With r2SCAN+D3(BJ), we obtain for rhombohedral Zn2InAl3O8 (space group #166) (P = 4 GPa) an average electron effective mass of 0.34 m_e.
With PBEsol, we obtain for Co2Ni2SnSi7 (space group Fmm2) a density of states N(E) averaged over approximately E_F ± 0.4 eV of 0.233 states/eV per atom.
Calculations on tetragonal GdLaAg4Sn4 (space group #99) ((110) in-plane biaxial strain of +2%, no out-of-plane cell relaxation) with PBEsol yield a largest on-site spin moment of 6.738 μ_B, a strain-induced change in total energy of 9.165 meV per atom and an average of the two in-plane principal stresses (tension taken as positive) of 3.118 GPa.
Calculations on orthorhombic Mg3ZnO4 (space group #65) with optB86b-vdW yield a B_0 of 164 GPa.
With PET-OMat-S (machine-learned potential), we obtain for tetragonal Ti2Ag (space group #139) ((001) in-plane biaxial strain of +2%, no out-of-plane cell relaxation) a strain-induced change in total energy of 9.028 meV per atom and an average of the two in-plane principal stresses (tension taken as positive) of 3.850 GPa.
With LDA, we obtain for MgSnO3 (space group R32) an atomic volume of 11.0 Å³/atom.
Experimentally, unstrained PbS (Fm-3m) has a volume of 26.06 Å³/atom (250 K, diffraction). With PET-OMat-S (machine-learned potential), we obtain for galena (PbS) (uniaxial [001] strain of -0.75%) an atomic volume of 26.9 Å³/atom.
Experiment gives unstrained Sb2O3 (senarmontite, Fd-3m) a band gap of 4.2 eV. With HSE06@PBE, we obtain for cubic Sb2O3 (space group #227) ((001) plane strained biaxially by +0.5%) a calculated VBM–CBM gap of 4.07 eV.
Calculations on trigonal GaBN2 (space group #156) with r2SCAN (remark: without LO-TO splitting) yield a maximum zone-center phonon frequency (no LO-TO splitting) of 1056 cm^-1.
With PBEsol, we obtain for monoclinic TaWSi4 (space group #12) a density of states N(E) averaged over approximately E_F ± 0.2 eV of 0.242 states/eV per atom.
In the lab, CsPbI3 (Pnma) shows a volume of 44.39 Å³/atom (293 K, diffraction). Calculations on alpha-CsPbI3 with SCAN yield an atomic volume of 50.5 Å³/atom.
With MACE-MPA-0 (machine-learned potential), we obtain for rock-salt YN (space group Fm-3m) (-4.5% uniaxial strain along [110]) a strain-induced change in total energy of 30.17 meV per atom and a σ (uniaxial, tension positive) of -14.93 GPa.
With AM05, we obtain for hexagonal PtSb (space group #194) (at the lattice parameters of NiSb) a density of states N(E) averaged over approximately E_F ± 0.2 eV of 0.325 states/eV per atom and a mean carrier speed at the Fermi energy of 8.577 10⁵ m/s.
Calculations on cubic Cu3Co (space group #225) with PBEsol (remark: not the ground state) yield a density of states N(E) averaged over approximately E_F ± 0.2 eV of 1.447 states/eV per atom, a mean carrier speed at the Fermi energy of 1.619 10⁵ m/s, a spin polarization near the Fermi level of -75.70 % and a largest on-site spin moment of 1.316 μ_B.
With LDA, we obtain for trigonal Sn2S3Se (space group #156) ((11-20) plane strained biaxially by +3%) a calculated VBM–CBM gap of 0.35 eV.
Calculations on monoclinic Ga2Al2As3Sb (space group #6) with LDA yield an atomic volume of 23.6 Å³/atom.
As measured, Se (P3121) has a band gap of 1.8 eV (grey (trigonal)). With LDA, we obtain for trigonal Se (space group #152) a calculated VBM–CBM gap of 0.38 eV.
Calculations on cubic LiIrSc2 (space group #225) with SevenNet-0 (machine-learned potential) yield a heat of formation of -0.67 eV/atom.
Calculations on tetragonal PbSn4S5 (space group #139) (uniaxial [110] strain of -1%) with MACE-MPA-0 (machine-learned potential) yield an atomic volume of 25.4 Å³/atom.
Calculations on orthorhombic Pb2SnTiO6 (space group #38) with HSE06 (remark: doubtful: the step to a band edge, which was taken from another method's bands, may not hold here) yield a calculated smallest direct gap of 3.207 eV.
Calculations on trigonal Ge2SbAsTe5 (space group #156) with optB88-vdW (remark: doubtful: the gap is so narrow that the bands may be crossed or inverted) yield a calculated smallest direct gap of 0.175 eV.
With SevenNet-l3i5 (machine-learned potential), we obtain for Ag2CdMg (space group P4/mmm) (remark: doubtful: it relaxed to a cell whose proportions differ from the given one's by over 8%) a heat of formation of -0.16 eV/atom.
Calculations on NaCsNbSe2 (space group P3m1) with LDA yield a density of states N(E) averaged over approximately E_F ± 0.2 eV of 0.562 states/eV per atom.
Calculations on monoclinic WMo3S6Se2 (space group #8) (P = 3 GPa) with r2SCAN+D3(BJ) yield a harmonic average of the effective mass of holes over crystal directions of 0.668 m_e.